First-principles data

cubic AgNi$_{4}$Se$_{8}$ in F$\bar{4}$3m by r2SCAN → volume 20.3 Å³ per atom
hexagonal SnNaSb in P6$_{3}$mc by PET-MAD-S 1.6 (machine-learned potential) → volume 31.3 Å³ per atom
hexagonal AuMn$_{3}$Ta$_{2}$ in P6$_{3}$/mmc by PBEsol → volume 13.7 Å³ per atom
beta-Y$_{2}$Si$_{2}$O$_{7}$ in C2/m by HSE06 → volume 13.0 Å³ per atom [experiment: volume = 12.92 Å³/atom (280 K, diffraction)]
orthorhombic IrMn$_{2}$O$_{4}$ in Cmmm by r2SCAN → volume 11.3 Å³ per atom
orthorhombic Mn$_{4}$SSe$_{2}$Te in Pmm2, at 2 GPa by PBEsol → volume 23.3 Å³ per atom
tetragonal Hg$_{4}$PbTe$_{5}$ in I$\bar{4}$m2 by AM05 → volume 36.4 Å³ per atom
high quartz (SiO$_{2}$), +1.2% uniaxial strain along [0001] by PBEsol → volume 13.8 Å³ per atom [experiment: unstrained SiO2 (P6222): volume = 13.23 Å³/atom (diffraction)]